DFT results

1. CuAl8 [I4/mmm, tetragonal], (110) slab, 11.9 Å film: PBEsol work function φ 4.44 eV
2. La13Zn2 [P-1], Au substituting for Zn, 1 in 4: r²SCAN density of states N(E) averaged over approximately EF ± 0.4 eV 1.319 states/eV per atom
3. MoTlOCl4, sheet: HSE06 ionization energy 7.28 eV
4. CoPtNi3Cu2Al7 [Amm2, orthorhombic]: vdW-DF2 (remark: doubtful: it includes the strain energy of another functional's geometry) ΔEf -0.49 eV/atom
5. BaAu2GaGe [P4/nmm, tetragonal], (100) slab, 6.9 Å film: HSE12s+SOC (remark: doubtful: it includes the strain energy of another functional's geometry) surface energy γ 0.75 J m-2
6. Co4CuGa5 [P4/mmm, tetragonal], (110) slab, 8.0 Å film: r²SCAN+rVV10 density of states N(E) averaged over approximately EF ± 0.2 eV 0.463 states/eV per atom, max. atomic spin moment ms 1.230 μ_B
7. Sc3NiGa3Ge2 [P-62m], (10-10) surface, 17.2 Å film: PBEsol work function φ 3.51 eV
8. Sc6P3As2Sb [P-1, triclinic]: HSE06 density of states N(E) averaged over approximately EF ± 0.4 eV 0.103 states/eV per atom
9. Cu2ZnSnS4 [I-42m]: r²SCAN bulk modulus 77 GPa; vs experimental value: Cu2ZnSnS4 (ordered kesterite, I-4): bulk modulus = 74 GPa (300 K, high-pressure powder XRD)
10. CaMgAl [C2/m, monoclinic]: r²SCAN lattice constant a 10.21 angstrom, b 5.905 angstrom, unit-cell parameter c 5.950 angstrom
11. In3Ga4AlAs8 [Amm2, orthorhombic], neutral Al_{In} center (site 3 of 3), 32-atom cell, from the pure elements: HSE06 (remark: doubtful: it includes the strain energy of another functional's geometry) energy of formation -0.45 eV
12. La2RhAs2 [P6_3/mmc, hexagonal]: SOGGA (remark: doubtful: it includes the strain energy of another functional's geometry) ΔEf -1.21 eV/atom